Computed values

PbSi5C6 [Pmm2]; HSE06; volume: 11.3 Å³/atom
distrontium cuprate (Sr2CuO3) [Immm], -1% uniaxial strain parallel to [001]; HISS; volume: 14.3 Å³/atom [measured: unstrained Sr2CuO3 (Immm): volume 14.54 Å³/atom (diffraction)]
MoCr7 [I4/mmm], +1% biaxial strain in the (001) plane; SCAN+rVV10; volume: 11.9 Å³/atom
ScInAlN3 [P3m1]; PET-OMAD-S (machine-learned potential); elastic constant C44: 102.9 GPa; Poisson's ratio (Hill average): 0.260; longitudinal speed of sound in a polycrystal: 7.880 km/s; transverse speed of sound in a polycrystal: 4.486 km/s; elastic Debye temperature: 674.5 K